Computed values

DFT (PBE) gives 3C-Ag (111) (7.2 Å film) an E$_{surf}$ of 0.77 J m-2. When Ag (Fm-3m) is measured, the mean surface energy is 1.1 J/m² (at the melting point).
rev-vdW-DF2 predicts that PtHfS$_2$Se$_2$ (Pm, no. 6) (remark: without LO-TO splitting) has an ω$_{max}$(Γ) of 323 cm^-1.
MACE-MPA-0 (machine-learned potential) predicts that NiFeSi$_2$ (010) (Pmn2$_1$, no. 31) (10.6 Å film) has an E$_{surf}$ of 2.42 J m-2.
DFT-LDA predicts that wurtzite CdS (10-10) (P6$_3$mc, no. 186) (10.7 Å film) has an E$_{surf}$ of 0.48 J m-2.
DFT-LDA predicts that the (11-20) surface of RbScO2 (R-3m) (8.0 Å film) has a calculated VBM–CBM gap of 2.37 eV.
r2SCAN meta-GGA gives LaSO (110) (Cmce, no. 64) (5.4 Å film) an IP of 4.17 eV.
DFT (PBEsol) predicts that neutral antisite Sn on the Si sublattice (SnSi) (site 1 of 2) in ordered Sn$_{0.5}$Si$_{0.5}$C (P3m1, no. 156) (32-atom cell, from the pure elements) has a formation energy E$_f$ of 1.62 eV.
MACE-MPA-0 (machine-learned potential) predicts that an isolated sheet of 6R-TaS$_2$ (R3m, no. 160) (1 layer) (remark: doubtful: it includes the strain energy of another functional's geometry) has a formation energy per atom of -1.03 eV atom⁻¹.
LAK predicts that a neutral O-site vacancy (VO) (6-fold site) in A-type La$_2$O$_3$ (30-atom cell, La-rich) (remark: doubtful: it includes the strain energy of another functional's geometry) has a formation energy E$_f$ of 0.60 eV.
PET-MAD-S 1.6 (machine-learned potential) gives β-Si$_3$N$_4$ a cell volume per atom of 10.4 A^3/atom. In experiments on it, the volume is 10.40 Å³/atom (295 K, diffraction).
DFT-LDA gives chalcopyrite GaCuSe$_2$ (110) (4.0 Å film) (remark: doubtful: it includes the strain energy of another functional's geometry) an E$_{surf}$ of 0.48 J m-2.
DFT-LDA gives bcc W a cell volume per atom of 15.4 A^3/atom. Measurements on it find a volume of 15.85 Å³/atom (298 K, diffraction).
PBE+U gives MnCdTe$_2$ (100) (Pmn2$_1$, no. 31) (4.6 Å film) (remark: not the ground state) a highest spin moment of any atom of 4.571 μB.
r2SCAN meta-GGA gives Ag2BC (P-6m2) a cell volume per atom of 13.4 A^3/atom.
DFT-LDA gives ordered CoGe$_{0.25}$Si$_{0.75}$ (Amm2, no. 38) a DOS within ~0.4 eV of E$_F$ of 0.768 states/eV per atom, a spin polarization near the Fermi level of -3.47 % and a highest spin moment of any atom of 0.294 μB.
DFT (PBE) predicts that Ti2S3O (Amm2) (remark: doubtful: it includes the strain energy of another functional's geometry) has a formation energy per atom of -1.59 eV atom⁻¹.
DFT (PBEsol) gives a neutral Mg-site vacancy (VMg) in MgCaO$_4$ (P2$_1$/c, no. 14) (24-atom cell, from the pure elements) a formation energy E$_f$ of 7.40 eV.
SevenNet-0 (machine-learned potential) gives TaNbP2 (Pmm2) (remark: without LO-TO splitting) an ω$_{max}$(Γ) of 321 cm^-1.
r2SCAN meta-GGA gives the (100) surface of GaAlTeO6 (P-421m) (4.6 Å film) an E$_{surf}$ of 1.29 J m-2.
HSE06@PBE predicts that the (001) surface of Al2Si2O7 (C2/c) (8.8 Å film) has an E$_{vac}$ − E$_{CBM}$ of 1.72 eV.
PW91 gives fcc In (001) (16.8 Å film) (remark: doubtful: it includes the strain energy of another functional's geometry) an E$_{surf}$ of 0.30 J m-2. As measured, In (I4/mmm) has a mean surface energy of 0.6 J/m².
DFT (PBEsol) predicts that Be3Cu (C2/m) has a DOS within ~0.4 eV of E$_F$ of 0.143 states/eV per atom.
rev-vdW-DF2 predicts that Nb on the Ta site (NbTa) in TaZrTe$_4$ (P-3m1, no. 164) (1 in 4) has a DOS within ~0.4 eV of E$_F$ of 0.505 states/eV per atom.
DFT (PBEsol) gives Ag$_2$BaS$_2$ (11-20) (P-3m1, no. 164) (8.8 Å film) (remark: doubtful: it includes the strain energy of another functional's geometry) an E$_{surf}$ of 0.46 J m-2.
HSE06 hybrid DFT predicts that K$_3$As (P6$_3$/mmc, no. 194) has a calculated largest eigenvalue gap in the neighborhood of the Fermi level of 0.792 eV and a calculated energy of the lowest unoccupied state relative to the highest occupied state of 0.792 eV.
MACE-MPA-0 (machine-learned potential) gives Sn on the Bi site (SnBi) (7-fold site) in Bi$_2$MnSe$_4$ (P-1, no. 2) (1 in 8) (remark: not the ground state) a substitution energy of -0.28 eV.
PBE+D3(BJ) predicts that N on the O site (NO) in B1 CdO (1 in 16) (remark: doubtful: the moment doesn't fit the electron count, so bands are partly filled on this k-mesh) has a net spin magnetisation per cell of 0.852 μB and a highest spin moment of any atom of 0.332 μB.
PET-OMAD-S+D3(BJ) (machine-learned potential) predicts that a sheet of BiAsSeTe2 (R3m) (1 layer) has a cleavage energy E$_{cl}$ of 0.76 J m-2.
PBE+D3(BJ) gives an isolated sheet of alpha-PtO$_2$ (P-3m1, no. 164) (4 layers) a hole conductivity effective mass (directional harmonic mean) of 1.752 m_0.
DFT (PBEsol) gives hcp Li a ρ$_{0λ}$ along c of 9.530 10⁻¹⁶ Ω m².
DFT (PBE) gives trigonal BaSi2 (P-3m1) a cell volume per atom of 25.6 A^3/atom. In experiments on it, the volume is 25.20 Å³/atom (diffraction).
DFT (PBEsol) predicts that neutral antisite C on the Si sublattice (CSi) (next to 2 C) in Si$_5$CGe$_4$ (Cm, no. 8) (30-atom cell) has a maximum displacement of a host atom from its unrelaxed position of 0.584 angstrom.